First-principles data

| formula | space group | experiment | theory | result |
|---|---|---|---|---|
| Ti₂Fe₃Be intermetallic | P6₃/mmc, hexagonal | - | DFT (r2SCAN) | formation enthalpy -0.22 eV/atom |
| double perovskite MoCrCa₂O₆ | - | - | r2SCAN+U | net spin moment 0.00 μB/atom |
| CsSn2I6 | Fd-3m | - | r2SCAN+rVV10 | ρ 3.82 g/cc; energy above the lowest-energy combination of other phases 167 meV per atom; cohesive energy of the solid 2.46 eV/atom; density of states at the Fermi energy 0.66 per eV per atom |
| lithium molybdenum oxide LiMo₄O₈ | Pm, monoclinic | - | r2SCAN+U | net spin moment 0.69 μB/atom |
| Fe4HfN5 | I-4 | - | DFT (r2SCAN) | largest atomic magnetic moment 3.18 Bohr magnetons; Js 0.00 T; absolute value of the spin polarization at EF 0.0 %; energy by which FM order is favored over the best competing order -494.3 meV per magnetic atom |
| Ge₃C₈F₆ | R3, rhombohedral | - | r2SCAN+rVV10 | net spin moment 0.00 μB/atom |
| MnIrAl intermetallic | I4̄m2, tetragonal | - | DFT (PBE) | mean atomic volume 16.8 Å^3/atom |
| iron tungsten oxide Fe₂W₃O₁₂ | Pm, monoclinic | - | r2SCAN+U | computed smallest direct gap 2.84 eV |
| Li-aegirine (FeLiSi₂O₆) | C2/c, monoclinic | - | DFT (PBE) | ρ 3.25 g/cc; energy above the lowest-energy combination of other phases 48 meV per atom; cohesive energy of the solid 5.73 eV/atom |
| lutetium cobalt hydride LuCoH₄ | Cmcm, orthorhombic | - | DFT (r2SCAN) | formation enthalpy -0.41 eV/atom |
| MgH₅B | P2₁, monoclinic | - | hybrid DFT (HSE06) | computed energy band gap 5.25 eV |
| cesium rubidium nickel oxide Cs₃RbNi₂O₆ | Pm, monoclinic | - | r2SCAN+U | formation enthalpy -1.13 eV/atom |
| copper iron oxide CuFe₂O₄ | Cm, monoclinic | CuFe2O4 (tetragonal, I41/amd): formation enthalpy = -969 kJ/mol, or -1.435 eV/atom (298 K) | DFT (r2SCAN) | formation enthalpy -1.37 eV/atom |
| ullmannite-type IrBiSe | - | - | hybrid DFT (HSE06) | computed smallest direct gap 1.61 eV |
| FeKGe₂O₆ | Fdd2, orthorhombic | - | r2SCAN+U | mean atomic volume 17.3 Å^3/atom |
| RuCrSbO₆ | P4₂nm, tetragonal | - | r2SCAN+U | largest atomic magnetic moment 2.38 Bohr magnetons; Js 0.12 T; energy by which FM order is favored over the best competing order -83 meV per magnetic atom |
| ScAlP2 | I-42d | - | r2SCANh | mean atomic volume 23.1 Å^3/atom |
| copper tungsten oxide Cu₂WO₄ | P2/c, monoclinic | Cu2WO4 (P1): band gap = 1.97 eV (powder, diffuse reflectance) | hybrid DFT (HSE06) | computed smallest direct gap 2.54 eV |
| cesium aluminum chloride CsAl₂Cl₇ | C2, monoclinic | - | r2SCAN+rVV10 | mean atomic volume 28.2 Å^3/atom |
| palladium antimonide Pd₃Sb | I4/mmm, tetragonal | - | DFT (r2SCAN) | net spin moment 0.00 μB/atom |
| sodium chromium fluoride NaCr₂F₆ | P1̄, triclinic | - | r2SCAN+U | mean atomic volume 14.3 Å^3/atom |
| Mn₄CsAsS₃ | I4mm, tetragonal | - | DFT (r2SCAN) | ρ 4.19 g/cc; energy above the lowest-energy combination of other phases 82 meV per atom; cohesive energy of the solid 3.77 eV/atom; density of states at the Fermi energy 0.13 per eV per atom |
| scandium hafnium oxide Sc₂Hf₅O₁₃ | P1, triclinic | - | DFT (r2SCAN) | formation enthalpy -3.77 eV/atom |
| VFe₂ intermetallic | I4/mmm, tetragonal | - | DFT (PBE) | computed energy band gap 0.00 eV |